First-principles data

* BiPS₂I₂ (space group Pm, No. 6), with the lattice vectors of BiPSe₂I₂: PET-OMat-S+D3(BJ) (machine-learned potential) (remark: without LO-TO splitting) maximum zone-center phonon frequency (no LO-TO splitting) 414 1/cm
* BaMgPt₂Al (space group I4̄m2, No. 119): HSE06 bulk modulus K 74 GPa
* Y2Ni8SnGe (space group Immm): HSEsol electronic DOS in a window of about ±0.4 eV centered on the Fermi energy 0.456 states/eV per atom, YNi₄Sn–YNi₄Ge mixing energy (Cmmm endmembers as reference) 5.175 meV/atom
* La₂NiSb (space group Amm2, No. 38): MACE-MPA-0 (machine-learned potential) (remark: without LO-TO splitting) maximum zone-center phonon frequency (no LO-TO splitting) 134 1/cm
* GaAl3BAs5 (space group R3m): SevenNet-l3i5 (machine-learned potential) (remark: without LO-TO splitting) maximum zone-center phonon frequency (no LO-TO splitting) 581 1/cm
* KLi₂As (space group R3̄m, No. 166): vdW-DF2 electron effective mass 0.16 m_e
* Mo₃AlNi₂ (space group P3m1, No. 156): r2SCAN electronic DOS in a window of about ±0.2 eV centered on the Fermi energy 0.884 states/eV per atom
* LaY₃TeSe₃At₄ (space group Cm, No. 8): r2SCAN+D3(BJ) (remark: doubtful) electron effective mass 2.13 m_e
* Cd₈S₂Te₃Se₃ (space group P1, No. 1): optPBE-vdW electron effective mass 0.06 m_e
* TaMo₂N₃ (space group R32, No. 155): HSE12s bulk modulus K 397 GPa
* MnB (space group Cmcm, No. 63): HSE06 (remark: doubtful) average volume per atom 9.0 Å³ per atom; vs measured: MnB (Pnma): volume 8.58 Å³/atom (diffraction)
* ZrNi2Cu (space group I4/mmm): MACE-MPA-0 (machine-learned potential) average volume per atom 13.8 Å³ per atom
* NiCuSn₄ (space group P4/mmm, No. 123), applied [110]–[001] shear of +3.6%: LDA theoretical bandgap energy 0.00 eV
* D1a WNi₄: r2SCAN ΔEf -0.06 eV per atom
* RhSn₂ (space group Fm3̄m, No. 225), (001) plane strained biaxially by +2%, remaining dimensions unchanged: PBEsol electronic DOS in a window of about ±0.2 eV centered on the Fermi energy 0.411 states/eV per atom, average Fermi velocity 8.000 10⁵ m/s, strain energy 12.46 meV/atom, average in-plane normal stress (+ tensile, − compressive) 4.566 GPa
* CdHg₆S₇ (space group R3m, No. 160): r2SCAN ρ 7.042 g/cm³, nearest-neighbor distance averaged over all atoms 2.562 angstrom, lattice constant a 4.188 angstrom, c-axis lattice parameter 71.73 angstrom, ⟨dNN⟩ (S site, 4-fold coordination) 2.564 angstrom
* Cr₂NiPtN (space group P4/mmm, No. 123): PBEsol average volume per atom 11.0 Å³ per atom
* MgCd₂WO₆ (space group R3, No. 146), with the lattice vectors of MgZn₂WO₆: QSGW theoretical lowest direct bandgap 5.237 eV
* AlB2-type ZrB₂ (space group P6/mmm, No. 191): LDA electronic DOS in a window of about ±0.4 eV centered on the Fermi energy 0.094 states/eV per atom
* AgCuSn (space group I4mm): HSE06 (remark: doubtful) average Fermi velocity 11.89 10⁵ m/s
* Ca₂CdNi₂ (space group Immm, No. 71): r2SCAN average volume per atom 20.5 Å³ per atom
* BaZrN2 (space group P4/nmm): r2SCAN ΔEf -1.59 eV per atom
* NiAu₂AgIn (space group P3m1, No. 156): r2SCAN (remark: without LO-TO splitting) maximum zone-center phonon frequency (no LO-TO splitting) 194 1/cm
* Ba2BiNbO6 (space group C2/m), +1.6% uniaxial strain along [001]: r2SCAN (remark: without LO-TO splitting) maximum zone-center phonon frequency (no LO-TO splitting) 744 1/cm
* GaNbO₄ (space group C2/m, No. 12), under biaxial strain of +3% in the (010) plane: PET-MAD-S 1.6 (machine-learned potential) strain energy 17.83 meV/atom, average in-plane normal stress (+ tensile, − compressive) 7.069 GPa
* Mg₂CuGaSe₄ (space group I4̄2m, No. 121): PBEsol average volume per atom 23.8 Å³ per atom
* Sn6Si3Ge (space group R3m), +0.5% uniaxial strain along [11-20]: r2SCANh strain energy 0.269 meV/atom, uniaxial stress (+ tensile, − compressive) 0.597 GPa
* RuZn₂Ge (space group P6₃/mmc, No. 194): OFR2 ΔEf -0.10 eV per atom
* Ca2RuN2 (space group I4/mmm): r2SCAN+rVV10 ΔEf -0.76 eV per atom
* YW5 (space group P2/m): r2SCAN electronic DOS in a window of about ±0.4 eV centered on the Fermi energy 0.622 states/eV per atom, ω_max(Γ) of the simulation cell 256.3 1/cm
* Y₃Mg (space group Pm3̄m, No. 221): r2SCAN theoretical bandgap energy 0.00 eV
* HfTaSi (space group Fmmm, No. 69): r2SCAN ρ 12.58 g/cm³, nearest-neighbor distance averaged over all atoms 2.655 angstrom, lattice constant a 5.131 angstrom, lattice parameter b 8.788 angstrom, c-axis lattice parameter 9.079 angstrom, smallest separation between any tantalum atom and another atom 2.679 angstrom